1. zirconium tin oxide ZrSnO4 (space group No. 65): HSE calculated bandgap 3.89 eV
2. barium indium telluride BaIn4Te7 (space group No. 31): r²SCAN+rVV10 ΔEf -0.69 eV atom⁻¹
3. AgAl2AsTe2 (space group I-4m2), carriers: holes: full matrix elements in PBEsol, on HSE06's bands full-matrix-element hole mobility 310 cm2/V·s
4. zinc manganese tungsten nitride ZnMn2WN4 (space group No. 31): r²SCAN volumetric mass density 6.87 g/cm3, decomposition energy ΔEd (compound minus competing phases) -1 meV atom⁻¹, E_coh 4.93 eV atom⁻¹
5. cobalt osmium germanide Co2OsGe4 (space group No. 88), temperature: 300: Boltzmann equation in PET-MAD, on a structure that the potential relaxed and DFT didn't off-diagonal share of the lattice thermal conductivity at room temperature in an MLIP-based BTE calculation 14.00 %, 4ph share of the total scattering rate of heat-carrying phonons at room temperature (phonon BTE with an ML potential) 16.0 %, cutoff MFP giving half of the total lattice thermal conductivity at room temperature by the BTE with a machine-learned force field 16.6 nm, a-axis lattice thermal conductivity at room temperature (BTE, machine-learned potential) 2.41 W/m-K, MLIP-BTE κl ∥ b at room temperature 2.41 W/m-K, lattice contribution to the c-axis thermal conductivity at room temperature from Boltzmann transport theory with a machine learning potential (MLP) 2.17 W/m-K
6. actinium boride AcB4 (space group No. 127): r²SCAN cell volume per atom 12.0 Å3/atom
7. zirconium cobalt tin telluride Zr2Co2SnTe (space group No. 115), temperature: 300: r²SCAN+rVV10 lattice thermal conductivity along the c axis at room temperature (BTE, r2SCAN) 20.81 W/m-K
8. beta-KBiSe2: HSE valence-band DOS effective mass md* from HSE06 10.31 m_0, Nv*K* for holes (HSE06) 19.1, mh* in the lightest direction (HSE06) 1.01 m_0, HSE06 hole effective mass along the heaviest direction 10.74 m_0, minimum same-k energy spacing between the topmost valence band and the next near the valence band maximum in HSE06 0.44 eV, assured p-type complexity factor at the HSE06 level 19.1
9. LaRu3B2 (space group P6/mmm): revTPSS cell volume per atom 13.4 Å3/atom; vs observed: volume = 13.63 Å³/atom (diffraction)
10. thallium niobium iodide TlNbI6 (space group No. 146): G0W0 with spin-orbit coupling calculated bandgap 1.21 eV
11. tantalum zinc aluminum germanide Ta2Zn3Al14Ge (space group No. 129): r²SCAN ΔEf -0.07 eV atom⁻¹
12. lanthanum niobium tungsten oxide La2Nb12W3O37 (space group No. 12): r²SCAN cell volume per atom 13.7 Å3/atom
13. intermetallic NbMo2Ga (space group No. 131): r²SCAN mean interband contribution to Im ε between 800 and 2500 nm 59.5, volume-normalized absorption cross-section of a small spherical particle in water, averaged over λ = 700–1350 nm 3.5 μm² per μm³, volume-normalized absorption cross-section of a small spherical particle in water, averaged over λ = 400–700 nm 8.9 μm² per μm³
14. tungsten aluminum boride WAlB (space group No. 63): r²SCAN net magnetic moment μ 0.00 Bohr magnetons per atom
15. KIn3Cl6 (space group Pmc21): r²SCAN+rVV10 ωp,a 2.68 eV, ωp (E ∥ b) 2.34 eV, c-axis plasma frequency 2.55 eV, free-carrier plasma frequency along the direction where it is highest 2.68 eV
16. Mo2C8O2NCl4 (space group No. 10): r²SCAN Ep,mid/Ep,max of the three principal plasma energies 0.43, α_sol (flat surface) 66 %, T_vis (daylight, 10 nm thick film) 82 %, plasmonic figure of merit −ε′/ε″ at 633 nm 0.00, power reflection coefficient at 633 nm 25 %, reflectivity difference ΔR between polarisations at λ = 633 nm 37 points
17. rhodium antimonide RhSb3 (space group No. 204): r²SCAN B0 98 GPa; vs observed: bulk modulus = 95 GPa (skutterudite, powder, 298 K, Birch fit below 10 GPa, B0' fixed at 6, high-pressure XRD)
18. MgZrSb2O8 (space group Immm): r²SCAN net magnetic moment μ 0.00 Bohr magnetons per atom
19. lithium tantalum oxide LiTaO2 (space group No. 194): r²SCAN cell volume per atom 9.5 Å3/atom
20. zinc titanium oxide Zn2Ti3O8 (space group No. 155): r²SCANh ΔEf -2.77 eV atom⁻¹
21. lithium zinc oxide Li6Zn13O16 (space group No. 218): HSE calculated min. direct gap 3.17 eV
22. LiThAgAs2 (space group P3m1): r²SCAN net magnetic moment μ 0.00 Bohr magnetons per atom
23. trirutile NiTa2O6: r²SCAN+U modulus of rigidity (G) 95 GPa, Young's modulus E 249 GPa
24. γ-Bi2MoO6: r²SCAN+U modulus of rigidity (G) 46 GPa, Young's modulus E 103 GPa